titanium(IV) nitride (space group Pnma) / PET-OMat-S (machine-learned potential) (remark: without LO-TO splitting) / top zone-centre optical mode 762 cm^-1
PdCoNb (space group Imm2) / DFT-r2SCAN (remark: without LO-TO splitting) / top zone-centre optical mode 237 cm^-1
ordered W₀.₈Mo₀.₂ (space group Fmmm), +2.4% uniaxial deformation along [010] / EAM (force field) (remark: without LO-TO splitting) / top zone-centre optical mode 256 cm^-1
AuNa₄Br₂Cl (space group P2/m) / DFT-r2SCAN (remark: without LO-TO splitting) / top zone-centre optical mode 213 cm^-1
PbSi4C4Sn (space group P3m1) / DFT-PBEsol (remark: without LO-TO splitting) / top zone-centre optical mode 859 cm^-1
pyroxene-type GaBiO₃ / DFT-PBEsol (remark: without LO-TO splitting) / top zone-centre optical mode 704 cm^-1
Cu₂SrTe₂ (space group I4/mmm), +2.4% uniaxial deformation along [100] / DFT-r2SCAN (remark: without LO-TO splitting) / top zone-centre optical mode 141 cm^-1
ZnCd₂SeTe₂ (space group I4̄m2), lattice parameters set to Hg₂ZnSeTe₂ values / DFT-r2SCAN (remark: without LO-TO splitting) / top zone-centre optical mode 183 cm^-1
Tl₂GeClBr₃ (space group Immm) / DFT-HSE06 (remark: without LO-TO splitting) / top zone-centre optical mode 121 cm^-1
TaNi2Si2 (space group I4/mmm) / DFT (LDA) (remark: without LO-TO splitting) / top zone-centre optical mode 582 cm^-1
Hg₆S₃Se₂Te (space group R3m) / DFT-r2SCAN (remark: without LO-TO splitting) / top zone-centre optical mode 269 cm^-1
Ca₄PAsBr₂ (space group P2/m) / DFT-PBEsol (remark: without LO-TO splitting) / top zone-centre optical mode 272 cm^-1
LiO (space group P42/mnm), +1.6% uniaxial strain along [100], other dimensions held / DFT-PBEsol (remark: without LO-TO splitting) / top zone-centre optical mode 877 cm^-1; vs experiment: unstrained LiO (P63/mmc): highest zone-centre phonon = 790 cm⁻¹ (powder, Raman)
ordered GaSb₀.₇₅P₀.₂₅ (space group P4̄3m), -4.5% uniaxial deformation along [111] / DFT (LDA) (remark: without LO-TO splitting) / top zone-centre optical mode 342 cm^-1
InSc₂Mg (space group Pmmm) / DFT-PBEsol (remark: without LO-TO splitting) / top zone-centre optical mode 253 cm^-1
ordered Zn₀.₂₅Hg₀.₇₅Te₀.₂₅Se₀.₇₅ (space group Cm) / Stillinger-Weber (force field) (remark: without LO-TO splitting) / top zone-centre optical mode 293 cm^-1